formula  symmetry  functional  remark  result  lab value
CaFeGe2O6  P21/c  HSE06 hybrid DFT  -  size of the largest magnetic moment inside any iron atomic sphere 3.42 μ_B  CaFeGe2O6 (C2/c): ordered moment 4.4 μB (for Fe, 4 K, neutron powder diffraction)
NpO3F2  C2/m  r2SCAN with spin–orbit coupling  -  hole-band spin splitting 0.00 meV; VB spin-splitting coefficient α 0.00 eV Å; spin-orbit-induced spin splitting in the conduction band 0.00 meV; spin-splitting parameter α of the conduction band 0.00 eV Å  -
Sr2MgCu2  P4/mbm  r2SCAN meta-GGA  -  volume-normalized absorption cross section of a small nanosphere in water (400–700 nm) 35 μm²/μm³; volume-normalized absorption cross section of a small nanosphere in water (700–1350 nm) 5.0 μm²/μm³  -
Hf2Rh5GaB2  P4/mbm  r2SCAN meta-GGA  -  Drude plasma frequency 3.96 eV; RMS Fermi velocity 4.47 ×10⁵ m/s; bulk resistivity × electron mean free path 15.8 ×10⁻¹⁶ Ω m²; minimum plasma frequency 1.99 eV; maximum plasma frequency 6.26 eV; electrical resistivity times electron mean free path (ρ·λ) for transport along the best axis 6.87 ×10⁻¹⁶ Ω m²  -
RbKTl2O2  Cm  r2SCAN meta-GGA  -  principal component of the electric field gradient at the rubidium site 2.87 ×10²¹ V/m²; rubidium electric field gradient (EFG) asymmetry parameter 1; absolute value of the nuclear quadrupole coupling constant of rubidium 9.27 MHz; highest Rb NQR frequency 5.35 MHz; principal component of the electric field gradient at the potassium site -0.94 ×10²¹ V/m²; potassium electric field gradient (EFG) asymmetry parameter 0.07  -
BaMg2AgGa  I4mm  r2SCAN meta-GGA  -  real dielectric function ε1(633 nm) -7.2; absorptive part ε2 of the complex permittivity for 633 nm light 18  -
CsGdMo2O8  P2/c  r2SCAN meta-GGA  -  pressure derivative of the band gap -15.1 meV/GPa; calculated band gap volume deformation potential 0.52 eV; calculated slope of the minimum direct gap vs. ln(V/V0) 0.73 eV; fractional change in magnetic moment per fractional change in volume 0.01; modulus of hydrostatic compression 34.7 GPa  -
Sc3SbTe2  Immm  r2SCAN+rVV10  -  CIE L* 61; redness (a*) 1; b* -5; C*ab 5  -
AgSn2(PO4)3  R-3c  HSE06 hybrid DFT  -  calculated band-gap energy 4.41 eV  -
MnGaAl3  Imma  r2SCAN meta-GGA  metallic, and in good metals electrons carry most of the heat  B/G 1.67; longitudinal wave speed cL 5.92 km/s; speed of sound (transverse waves) 3.41 km/s; average speed of sound 3.79 km/s; θD 450 K; minimum phonon thermal conductivity 1.1 W/mK  -
pyrochlore dysprosium stannate  -  HSE06 hybrid DFT  4f levels left out  calculated minimum direct energy gap 4.54 eV; calculated Eg^SOC 4.52 eV; calculated minimum direct band gap with spin-orbit coupling 4.52 eV  -
CeCuOTe  P21/m  r2SCAN meta-GGA  -  O 2p electron count per atom (filled states) 4.7; normalized first moment of the occupied O 2p projected density of states about the VBM -4.80 eV; Te 5s electron count per atom (filled states) 1.7; normalized first moment of the occupied Te 5s projected density of states about the VBM -12.36 eV; Te 5p electron count per atom (filled states) 4.7; normalized first moment of the occupied Te 5p projected density of states about the VBM -3.89 eV  -
PdPt2P  Cmcm  r2SCAN meta-GGA  -  imaginary part of the interband dielectric function at 3 eV 14; imaginary part of the interband dielectric function at 5 eV 8.4  -
Zn2InGa5  Immm  r2SCAN meta-GGA  -  Zn 3d electron count per atom (filled states) 9.9; centre of gravity of the occupied Zn 3d states with respect to the Fermi energy -7.97 eV; In 5s electron count per atom (filled states) 1.5; centre of gravity of the occupied In 5s states with respect to the Fermi energy -4.20 eV; In 5p electron count per atom (filled states) 1.6; centre of gravity of the occupied In 5p states with respect to the Fermi energy -3.81 eV  -
chromium niobate  I41md  r2SCAN+U  -  electron band mass 2.70 m_e  -
Sr3CaSi8  R32  r2SCAN meta-GGA  -  Si 3p electron count per atom (filled states) 3.3; centre of gravity of the occupied Si 3p states with respect to the Fermi energy -3.65 eV  -
NaIrF5  C2/c  r2SCAN meta-GGA  -  enthalpy of formation -2.09 eV/atom  -
(NH4)2CrF5·6H2O  P-3c1  HSE06 hybrid DFT  -  calculated minimum direct energy gap 6.00 eV  -
HfNbGe2Sb2  P4mm  r2SCAN meta-GGA  -  imaginary part of the interband dielectric function at 3 eV 23; imaginary part of the interband dielectric function at 5 eV 17  -
YPdGa4  Cmcm  r2SCAN meta-GGA  -  real dielectric function ε1(633 nm) -7.6; absorptive part ε2 of the complex permittivity for 633 nm light 31  -
Sr3In2F12  P4/mbm  r2SCAN with spin–orbit coupling  -  hole-band spin splitting 0.00 meV; VB spin-splitting coefficient α 0.00 eV Å; spin-orbit-induced spin splitting in the conduction band 0.00 meV; spin-splitting parameter α of the conduction band 0.00 eV Å  -
CuMn2O6  P-31m  r2SCAN meta-GGA  -  Curie point Tc 568 K; magnon energy bandwidth 281 meV  -
GdBiBr6  C2  HSE06 hybrid DFT  -  calculated minimum direct energy gap 4.44 eV; calculated Eg^SOC 3.91 eV  -
SrAg2Al10  Fmmm  r2SCAN meta-GGA  -  Drude plasma frequency 6.14 eV; RMS Fermi velocity 8.80 ×10⁵ m/s; bulk resistivity × electron mean free path 12.3 ×10⁻¹⁶ Ω m²; minimum plasma frequency 4.93 eV; maximum plasma frequency 7.29 eV; electrical resistivity times electron mean free path (ρ·λ) for transport along the best axis 9.16 ×10⁻¹⁶ Ω m²  -